DFT results

rhombohedral IrRh₂NiAl₄ in #166 by HSE06 => calculated E_g 0.00 eV
trigonal Pb₂SnSTe₂ in #156 by HSE06 => calculated E_g 0.75 eV
NbGe, (001) thin film, approximately 10 Å thick by HSE06 => calculated E_g 0.00 eV
rhombohedral SnGeTe₂ in #160 by TASK => calculated E_g 0.42 eV
ZrTi2Pt3Si3 in P3m1, (11-20) surface, 4.2 Å film by PBEsol => calculated E_g 0.00 eV
CuAlGe in F-43m, (110) surface, 8.1 Å film by HSE06 => calculated E_g 0.00 eV
orthorhombic Co₃NiSiGe in #31, (100) face, slab thickness = 5.5 Å by r2SCAN => calculated E_g 0.00 eV
cubic MnRuNiAl in #216, (110) face, slab thickness = 4.1 Å by SOGGA => calculated E_g 0.00 eV
ThC (thorium monocarbide), (001) thin film, ca. 8 Å thick, outermost thorium exchanged for zirconium by HSE06 => calculated E_g 0.00 eV
monoclinic Cu₂Ge₃O₈ in #12, (100) face, slab thickness = 9.6 Å by r2SCAN+D3(BJ)-ATM (remark: not the ground state) => calculated E_g 0.31 eV
tetragonal Ti₂NbGe₂ in #127 by HSE06 => calculated E_g 0.00 eV
hexagonal SrPtZn in #189, (10-10) face, slab thickness = 12.5 Å by PBEsol => calculated E_g 0.00 eV
In3AlAs2Sb2 in P3m1, (11-20) surface, 10.9 Å film by r2SCAN => calculated E_g 1.07 eV
orthorhombic CaAgSb in #62 by HSE06 => calculated E_g 0.34 eV
Ni2TlSe2 in I4/mmm, (101) surface, 7.3 Å film by PBEsol => calculated E_g 0.00 eV [experiment: bulk Ni2TlSe2 (I4/mmm): band gap = 0 eV (metallic, no gap)]
tetragonal LaRh₂P₂ in #129 by PBEsol+DMFT => calculated E_g 0.00 eV